Computed values

## WMoSb2 (P-6m2)
rSCAN results
atomic volume: 19.7 Å³/atom

## In2NiCo (P4/mmm), -2.4% (001) biaxial strain
PBEsol results
atomic volume: 14.6 Å³/atom

## cubic aluminium fluoride, +3% strain applied along the [001] axis
PET-OMat-S (machine-learned potential) results
atomic volume: 12.3 Å³/atom
experiment: unstrained AlF3 (R-3c): volume = 10.92 Å³/atom (diffraction)

## Nb2Ti5N7 (C2/m), +2.25% (010) biaxial strain
PET-OMat-S (machine-learned potential) results
atomic volume: 10.3 Å³/atom

## 6H-SiC (P63mc), started as P63mc
GFN1-xTB (tight binding) results
atomic volume: 11.3 Å³/atom
experiment: volume = 10.36 Å³/atom (6-layer polytype, diffraction)

## In3NPAs (Imm2)
PBEsol+D3(BJ) results
atomic volume: 22.3 Å³/atom

## ordered K2Te0.75Se0.25 (Pm-3m)
PBE results
atomic volume: 44.6 Å³/atom

## HgPbS2 (R3m), under an applied pressure of 1.5 GPa
r²SCAN+D3(BJ) results
atomic volume: 22.9 Å³/atom

## Hf3S5Se (P3m1)
r²SCAN+rVV10 results
atomic volume: 22.7 Å³/atom

## cubic PZO
PBE results
atomic volume: 14.7 Å³/atom
experiment: PbZrO3 (Pbam): volume = 14.27 Å³/atom (100 K, diffraction)

## MgOsYLu (F-43m), -0.8% strain applied along the [110] axis
PBEsol results
atomic volume: 20.6 Å³/atom

## ZnLiCsF4 (P4/mmm)
PET-OMAD-S (machine-learned potential) results
atomic volume: 16.2 Å³/atom